At the r²SCAN level, Sc6Zr2O (C2/m) shows a formation energy from the elements of -0.7 eV atom⁻¹.
According to PBEsol, ThMg (P4/nmm) has a shear modulus G of 30 GPa and an E-modulus of 74 GPa.
At the r²SCAN level, AcIr$_{2}$Ge$_{2}$ (P4/nmm) shows a net magnetization of 0.0 μ_B/atom.
According to r²SCAN, ilmenite-type ZnGeO3 (R-3) has an incompressibility of 195 GPa.
At the r²SCAN level, the (111) surface of Tb$_{2}$Co$_{2}$In (Cmmm) shows a surface energy of 1.3 J/m².
At the r²SCAN+rVV10, from the optical spectrum level, CaAu$_{8}$Bi$_{3}$ (R3m) shows a plasma frequency of the conduction electrons of 2.52 eV.
According to r²SCAN, Sm$_{3}$Ge$_{2}$Si$_{2}$ (Immm) has a cell volume per atom of 22 A^3/atom.
According to Boltzmann equation in r²SCAN, huanzalaite (magnesium wolframate) has a coherence fraction κ$_{C}$/(κ$_{P}$ + κ$_{C}$) at 300 K from r2SCAN BTE calculations of 4.54 %, a r2SCAN Boltzmann-transport lattice thermal conductivity anisotropy (highest/lowest direction) at 300 K of 1.94, a κ$_{lat}$ along the lowest-conductivity axis (T = 300 K, r²SCAN) of 5.29 W/mK, a mean relative phonon linewidth at 300 K (BTE, r2SCAN) of 1.60 % and a BTE-calculated mean phonon thermal conductivity κ$_{ph}$ at 300 K using the r²SCAN functional of 7.46 W/mK.
At the Boltzmann equation in r²SCAN level, Cu$_{2}$CdGeSe$_{3}$S (Cm) shows a coherence fraction κ$_{C}$/(κ$_{P}$ + κ$_{C}$) at 300 K from r2SCAN BTE calculations of 2.61 %, a r2SCAN Boltzmann-transport lattice thermal conductivity anisotropy (highest/lowest direction) at 300 K of 1.23, a r2SCAN BTE phonon thermal conductivity κ$_{ph}$ in the direction of poorest heat conduction at 300 K of 3.60 W/mK, a mean relative phonon linewidth at 300 K (BTE, r2SCAN) of 3.62 % and a BTE-calculated mean phonon thermal conductivity κ$_{ph}$ at 300 K using the r²SCAN functional of 3.98 W/mK.
According to r²SCAN, Ca$_{3}$Ru$_{2}$O$_{9}$ (P-1) has a maximum atomic magnetic moment μ$_{max}$ of 0.85 μ_B, a magnetization of 0.00 T and an energy gain of the FM state over the most stable alternative spin configuration of -21 meV per magnetic atom.
At the r²SCAN level, AlTaO4 (C2/m) shows a formation energy from the elements of -3.2 eV atom⁻¹.
According to r²SCAN+rVV10, Tl$_{2}$Cu$_{2}$ZrTe$_{4}$ (C222) has a density of 7.20 g/cm3, an energy relative to the most stable decomposition products of 44 meV per atom and an E$_{coh}$ per atom of 3.70 eV atom⁻¹.
According to anisotropic Eliashberg theory in r²SCAN, KAg$_{3}$Al$_{2}$ (Cmcm) has an anisotropic Eliashberg T$_{c}$ (r2SCAN) of 0.0 K.
According to r²SCAN, TaNbO4 (C2/m) has a κ$_{L}$ along the highest-κ direction at 300 K (r2SCAN, BTE) of 14.81 W/mK.
According to r²SCAN, YCu$_{4}$Si$_{2}$ (P4$_{2}$/mnm) has a shear modulus G of 56 GPa and an E-modulus of 147 GPa.
Experimentally, WO3 (P4/nmm) has a volume of 13.83 Å³/atom (diffraction). At the r²SCANh level, tungstia (P2$_{1}$/c) shows a cell volume per atom of 13 A^3/atom.